First-principles data

Formula; Symmetry; System; lab value; Theory; Remark; Result
In4AlAs5; Cm; -; -; PET-OMat-S (machine-learned potential); -; E_form -0.28 eV atom⁻¹
triclinic ZnCu2GeTe3Se; P1; P1 atomic arrangement with 42% mixed pairs; -; SevenNet-l3i5 (machine-learned potential); -; E_form -0.24 eV atom⁻¹
rhombohedral WMnAg2O6; R3; -; -; DFT (r2SCAN); -; "E_onset (α = 10 μm⁻¹) 2.048 eV; reflectivity at 589 nm 28.85 %; refractive index at 589 nm 3.235; imaginary part of the refractive index at 589 nm 0.502; refractive index at 193 nm 1.631; imaginary part of the refractive index at 193 nm 1.056"
B3 BeS; -; (001) in-plane biaxial strain of +1%; -; TPSS; -; orientationally averaged effective hole mass (harmonic average) 0.516 m₀
half-Heusler IrHfSb; F-43m; -; -; DFT (r2SCAN); -; volume per atom 20.8 Å^3/atom
La3Ni2N6; I4/mmm; on the lattice of La3Ni2O6; -; HSEsol; -; calculated energy gap 0.00 eV
rhombohedral TiSiC2; R3m; R3m atomic arrangement with 38% mixed pairs; -; PET-OMAD-S (machine-learned potential); -; θ_D from the mean sound velocity 656.2 K
rhombohedral SiP; R-3m; -; -; r2SCAN+D3(BJ); -; bulk modulus K 45 GPa
trigonal Pt2VSSe5; P3m1; -; -; DFT (LDA); doubtful: it includes the strain energy of another functional's geometry; E_form -0.48 eV atom⁻¹
vacancy-ordered double perovskite Rb2SnCl6; Fm-3m; -; a = 10.02 Å (single crystal, 105 K, single-crystal X-ray diffraction); DFT-PBEsol; -; "calculated density 3.272 g cm⁻³; average nearest-neighbour interatomic distance 2.691 Å; length of lattice vector a 10.07 Å; avg. NN distance at the Rb site (12 neighbors) 3.559 Å"
C2H18CdN2O12S2; P-1; +0.8% biaxial strain in the (001) plane; -; HSE06+D3; -; calculated E_g^dir 6.772 eV
tetragonal ordered BaZn3.5Cd0.5; P-4m2; -1% uniaxial strain parallel to [110]; -; DFT (r2SCAN); -; "electronic density of states near the Fermi level (within about 0.2 eV) 0.667 states/eV per atom; total energy per atom referenced to zero strain -0.042 meV per atom; uniaxial normal stress (compression negative) -0.012 GPa"
Y5Cu4Ga; P4/mmm; -; -; vdW-DF3-opt1; -; electronic density of states near the Fermi level (within about 0.2 eV) 0.632 states/eV per atom
AgCd2GaTe4; Pm; -; -; DFT-PBEsol; -; volume per atom 32.1 Å^3/atom
monoclinic MnGeTe4; C2/m; -; -; DFT (r2SCAN); -; "electronic density of states near the Fermi level (within about 0.2 eV) 0.509 states/eV per atom; spin polarisation in the vicinity of the Fermi level 18.52 %; maximum local spin moment 3.572 Bohr magnetons"
monoclinic MoZrTi2Se8; C2/m; (100) in-plane biaxial strain of +1.5%; -; HISS; -; magnetic moment 0.18 μB per atom
tetragonal MgPbS2; I-42d; -; -; hybrid DFT (HSE06); -; volume per atom 28.4 Å^3/atom
monoclinic Ag2Pt3Fe4; C2/m; -; -; DFT-PBEsol; -; E_form 0.06 eV atom⁻¹
monoclinic RhNiCo2W2; C2; (001) in-plane biaxial strain of +0.8%; -; PET-OMAD-S (machine-learned potential); -; volume per atom 12.6 Å^3/atom
orthorhombic MnB; Cmcm; (010) in-plane biaxial strain of -1.6%; unstrained MnB (Pnma): band gap = 0 eV (a metal, no gap); hybrid DFT (HSE06); -; calculated energy gap 0.00 eV
trigonal Al3Ga2InP6; P3m1; -; -; GFN1-xTB (tight binding); -; "elastic stiffness constant C44 27.59 GPa; Poisson's ratio ν_H in the Hill approximation 0.296; empirical Vickers hardness estimate 5.050 GPa; v_L (polycrystal) 5.993 km s⁻¹; transverse acoustic velocity v_T in polycrystalline form 3.227 km s⁻¹; θ_D from the mean sound velocity 380.2 K"
Sr2Ca3Ni2; C2/m; -; -; PET-OMat-S (machine-learned potential); -; E_form -0.03 eV atom⁻¹
orthorhombic Pt4Ce3Ge2Si2; Immm; P = 3 GPa; -; DFT-PBEsol; -; "length of lattice vector a 3.936 Å; cell parameter along the b axis 4.166 Å; lattice parameter c 24.99 Å; calculated density 11.36 g cm⁻³; average nearest-neighbour interatomic distance 2.582 Å; minimum first-shell distance around Ge 2.436 Å"
La2Mn2Al2C; C2/m; -; -; MACE-MPA-0 (machine-learned potential); -; E_form -0.27 eV atom⁻¹